DFT results

| Compound | Space group | Case | Functional | Result |
|---|---|---|---|---|
| potassium barium niobium oxide (K₂BaNb₂O₇) | I4/mmm, tetragonal | - | r2SCAN+rVV10 | equilibrium crystal shape (ECS) elongation 1; flatness of the Wulff polyhedron 2.5; proportion of the equilibrium particle surface occupied by the dominant facet type 58 %; weighted surface energy of the Wulff shape 0.59 J/m^2; E_f of a 5 nm nanoparticle -2.856 eV atom⁻¹; equilibrium morphology sphericity 0.76 |
| Cu4Ge | I4/m | (121) surface | the study of adsorption in HSE06+D4 (starting from r2SCAN's structures) | adsorption energy E_ads of COOH calculated using HSE06 with the D4 dispersion correction -0.44 eV; HSE06+D4 adsorption energy difference (COOH minus HCOO) 0.83 eV; adsorption energy E_ads of HCOO calculated using HSE06 with the D4 dispersion correction -1.27 eV |
| MgSSeZn | R3m, rhombohedral | - | a hybrid's calculation of manganese's light (HSE06 ΔSCF on r2SCAN+U's structure, scaled to measurement) | Mn²⁺ photoluminescence (PL) energy 2.209 eV |
| Hf-Ir compound Hf₅Ir₃ | P6₁22, hexagonal | neutral Ir vacancy | r²SCAN | change in net spin moment caused by a single vacancy 0.00 μ_B |